Computed values

When CaMgAu2 (P4/mmm) (+2.4% shear strain between [100] and [001]) is calculated with HISS, the lowest q = 0 optical phonon frequency ν<sub>opt</sub> (minus sign if imaginary) is 58.92 cm⁻¹.
We ran PET-OMat-S (machine-learned potential) on InScCu<sub>2</sub>O<sub>2</sub>Te<sub>2</sub> (P4mm, tetragonal) (pressure: 5 GPa) and found that its lowest q = 0 optical phonon frequency ν<sub>opt</sub> (minus sign if imaginary) is 50.04 cm⁻¹.
We ran SevenNet-l3i5 (machine-learned potential) on Pb<sub>3</sub>SnS<sub>4</sub> (C2/m, monoclinic) (ε<sub>biax</sub> = +0.75% in the (001) plane) and found that its lowest q = 0 optical phonon frequency ν<sub>opt</sub> (minus sign if imaginary) is -46.62 cm⁻¹.
We ran vdW-DF-cx on TiPtNiZn (I-4m2, tetragonal) and found that its lowest q = 0 optical phonon frequency ν<sub>opt</sub> (minus sign if imaginary) is 130.4 cm⁻¹.
When BaZrN2 (P4/nmm) is calculated with DFT-r2SCAN, the lowest q = 0 optical phonon frequency ν<sub>opt</sub> (minus sign if imaginary) is 78.06 cm⁻¹, the mean electronic dielectric constant ε<sub>∞</sub> is 6.764 and the n<sub>∞</sub> (orientational average) is 2.601.
We ran DFT-r2SCAN on K<sub>2</sub>PbSnAs<sub>2</sub> (P3m1, trigonal) and found that its lowest q = 0 optical phonon frequency ν<sub>opt</sub> (minus sign if imaginary) is 33.17 cm⁻¹.
When InSe (Pnnm) is calculated with DFT-r2SCAN, the lowest q = 0 optical phonon frequency ν<sub>opt</sub> (minus sign if imaginary) is 36.49 cm⁻¹, the lattice thermal conductivity (κ<sub>xx</sub> + κ<sub>yy</sub> + κ<sub>zz</sub>)/3 at room temperature is 4.252 W/m-K and the mean κ<sub>lat</sub> of the monoisotopic crystal at room temperature is 4.302 W/m-K. Measurements on InSe (R3m) find a thermal conductivity of 0.76 W/(m K) (along c, 295 K, time-domain thermoreflectance).
We ran DFT-PBEsol on SrCa2Ga (P4/mmm) and found that its lowest q = 0 optical phonon frequency ν<sub>opt</sub> (minus sign if imaginary) is 57.08 cm⁻¹, its ρ<sub>ab</sub> (phonon-limited, 300 K) is 38.78 μΩ cm, its phonon contribution to the c-axis resistivity at room temperature is 29.14 μΩ cm, its λ<sub>e</sub>-ph is 0.344 and its electronic mean free path at room temperature is 5.282 nm.
We ran DFT-r2SCAN on VRh (P2/m, monoclinic) (ε<sub>biax</sub> = +2% in the (001) plane) and found that its lowest q = 0 optical phonon frequency ν<sub>opt</sub> (minus sign if imaginary) is 116.9 cm⁻¹.
We ran PET-OMAD-S (machine-learned potential) on SrAg<sub>2</sub>GaAl (Imm2, orthorhombic) (remark: doubtful: it relaxed to a cell whose proportions differ from the given one's by over 8%) and found that its lowest q = 0 optical phonon frequency ν<sub>opt</sub> (minus sign if imaginary) is 64.64 cm⁻¹.
When SrW2O6 (C2/m) is calculated with DFT-r2SCAN, the lowest q = 0 optical phonon frequency ν<sub>opt</sub> (minus sign if imaginary) is 110.2 cm⁻¹.
We ran DFT-PBEsol on IrPtGe (F-43m, cubic) and found that its lowest q = 0 optical phonon frequency ν<sub>opt</sub> (minus sign if imaginary) is 165.5 cm⁻¹.